PET-OMat-S (machine-learned potential) gives L12 TaIr3 (remark: without LO-TO splitting) a highest zone-center phonon frequency of 169 cm-1.
SevenNet-0 (machine-learned potential) predicts that VPtNi (C2/c) (biaxial ε∥ = -1.2%, (001) plane) has an energy relative to the unstrained cell of 4.208 meV/atom and a mean in-plane stress, positive in tension of -4.476 GPa.
DFT-PBE gives Mn2Sn2Ge (Cmce) a largest spin moment on one atom of 2.820 μB.
HSE06@PBE predicts that wurtzite GaP ([1-100] axis strained uniaxially by +1.5%) has a calculated band gap of 1.98 eV. Experiment gives GaP (P63mc) a band gap of 2.19 eV (nanostructure, film, 10 K, photoluminescence excitation).
DFT-PBE gives a nanosheet of GeSe (under an in-plane biaxial strain of +1.5%) an energy relative to the unstrained cell of 2.755 meV/atom and a mean in-plane stress, positive in tension of 0.652 N/m.
DFT-PBE predicts that Sn2CGe (P3m1) ([0001] axis strained uniaxially by +2%) has a lattice constant a of 3.935 Å, a lattice constant c of 6.847 Å, a density of 5.825 g/cm³, a mean distance to the nearest neighbour of 2.360 Å, a shortest distance from Ge to its first shell of neighbours of 2.584 Å and a longest distance from Ge to its first shell of neighbours of 2.731 Å.
DFT-PBEsol predicts that HfZrGe2O8 (P422) (-1.2% biaxial strain in the (001) plane) has a volume of 10.0 Å³/atom.
PW91 gives Cr3CN2 (P-3m1) a density of states within about 0.4 eV of the Fermi level of 0.788 states/eV per atom, a spin polarisation near the Fermi level of 48.60 % and a largest spin moment on one atom of 2.317 μB.